Calculated properties

Compound	Space group	Case	Theory	Remark	Result	measured
barium strontium titanium oxide BaSr2Ti3O9	P-3m1, No. 164	Ni_{Ti} (site 1 of 2), 16.7% Ni	PBE	-	unit-cell edge length a 5.591 Å; c-axis length 6.827 Å; average bond length at the dopant site (6 nearest neighbors) 1.933 Å; volumetric strain based on volume per atom -1.763 %	-
rubidium oxide RbO	Immm, No. 71	-	PBEsol	-	mean electronic dielectric constant ε∞ 2.772; long-wavelength refractive index n∞ averaged over polarisation directions 1.665	-
Hf-Au-Al compound Hf2AuAl3	R-3m, No. 166	Hf_{Al}⁰, 24-atom cell	LDA	-	density of states within about 0.4 eV of the Fermi energy 0.644 states/eV per atom	-
HfZr2CN2(010)	Imm2, No. 44	4.6 Å film	PBE	-	avg. NN distance rNN 2.207 Å; geometric slab thickness excluding atomic radii 2.356 Å; shortest interatomic distance 2.162 Å	-
Au-Tl compound AuTl2	I4/mcm, No. 140	(101) surface, 8.9 Å film	PBEsol	-	work function φ 3.79 eV	-
cesium rubidium iodide CsRbI2	R-3m, No. 166	(11-20) surface, 5.4 Å film	revPBE	-	CBM depth below vacuum 0.67 eV	-
2H-molybdenum disulfide	-	Fe_{Mo}, 1 in 8	PBE+D3(BJ)	-	calculated HOMO-LUMO energy gap ΔEHL 0.000 eV	-
Hf4TaS6Te4	P-3m1	-	LDA	-	density of states within about 0.4 eV of the Fermi energy 0.366 states/eV per atom	-
half-Heusler NbRuSb	F-43m	-	PBE	-	mean atomic volume 19.8 A^3/atom	-
barium copper sulfide BaCu2S2	I4/mmm, No. 139	(100) surface, 3.9 Å film	rev-vdW-DF2	-	CBM depth below vacuum 2.35 eV	-
RuB2 (ruthenium diboride)	Pmmn, No. 59	-	PBE	doubtful: it includes the strain energy of another functional's geometry	formation energy from the elements -0.28 eV atom⁻¹	-
Zn4SnGeSi2O12	R3	-	PBEsol	-	ρ 5.897 g/cc; avg. NN distance rNN 1.891 Å; unit-cell edge length a 4.958 Å; c-axis length 27.81 Å; average nearest-neighbor distance around Ge (CN = 6) 1.900 Å; average nearest-neighbor distance around Sn (CN = 6) 2.036 Å	-
Bi4S3Te3	C2/m, No. 12	two-dimensional crystal, 2 layers	PBE+D3(BJ)	-	CBM depth below vacuum 4.97 eV	-
diamond cubic Si	Fd-3m	-	optB88-vdW	-	calculated band gap 0.87 eV	band gap = 1.11 eV (cubic)
WMo3S3Te5	Cm	neutral Mo vacancy (site 1 of 3), 24-atom cell, from the pure elements	MACE-MPA-0 (machine-learned potential)	doubtful: it includes the strain energy of another functional's geometry	formation enthalpy 2.92 eV	-
indium gallium arsenide In2GaAs3	P3m1, No. 156	H_{i}⁰, 24-atom cell	revPBE	-	calculated HOMO-LUMO energy gap ΔEHL 0.000 eV	-
RuTeSe(010)	Pmn21, No. 31	6.2 Å film	PET-MAD-S 1.6 (machine-learned potential)	-	surface energy per unit area 0.96 J m-2	-
InGa3Se4	P21/m	sheet, 1 layer	HSE06@PBE	-	calculated band gap 2.56 eV	-
Ca2TiSnO6	I4/m	-	PBE	-	mean atomic volume 12.2 A^3/atom	-
sodium lanthanum zirconium oxide NaLaZr2O6	Imm2, No. 44	-	PBEsol	-	mean atomic volume 13.3 A^3/atom	-
In (indium)	-	(001) slab, about 9 Å thick, with Au for the outermost In	LDA	doubtful	density of states within about 0.2 eV of the Fermi energy 0.328 states/eV per atom	-
CdCl2 (cadmium chloride)	Pnnm, No. 58	(001) surface, 9.7 Å film	LDA	-	calculated band gap 2.19 eV	bulk CdCl2 (R-3m): band gap = 6.4 eV (single crystal, near-normal-incidence reflectance)
W-Mn compound WMn	Cmmm, No. 65	(010) surface, 12.8 Å film	PBEsol	-	work function φ 4.86 eV	-
Si9C8As	Cm, No. 8	middle pair	vdW-DF-cx	doubtful: it includes the strain energy of another functional's geometry	pair interaction energy E_int (negative values indicate attraction) -1.042 eV	-
GeSiO4	C2221	(110) surface, 15.2 Å film	PBE+D3(BJ)	doubtful: it includes the strain energy of another functional's geometry	surface energy per unit area 0.97 J m-2	-
MgZn3O4	P-43m	neutral Zn vacancy, 32-atom cell, from the pure elements	PBE	-	formation enthalpy 5.53 eV	-
ramsdellite manganese dioxide(100)	-	9.0 Å film	r2SCAN	not the ground state; doubtful: it includes the strain energy of another functional's geometry	surface energy per unit area 1.29 J m-2	-
Ir-Pd compound IrPd2	Cmmm, No. 65	-	PBEsol	-	mean atomic volume 14.3 A^3/atom	-
mercury zinc selenide HgZnSe2	P3m1, No. 156	(11-20) surface, 6.2 Å film	PBEsol	-	ionization potential (IP) 5.72 eV	-
Hf2Ta3C5	C2/m	-	PBE	-	unit-cell edge length a 10.13 Å; lattice parameter b 4.547 Å; c-axis length 7.164 Å	-
yttrium scandium indium nitride Y2ScInN4	R3m, No. 160	(11-20) surface, 5.0 Å film	LDA	-	CBM depth below vacuum 2.91 eV	-
Al7P2As5	R3m, No. 160	Hg_{Al} (site 7 of 7), 1 in 28	r2SCAN	-	unit-cell edge length a 3.976 Å; c-axis length 68.54 Å; average bond length at the dopant site (4 nearest neighbors) 2.607 Å; volumetric strain based on volume per atom 0.669 %	-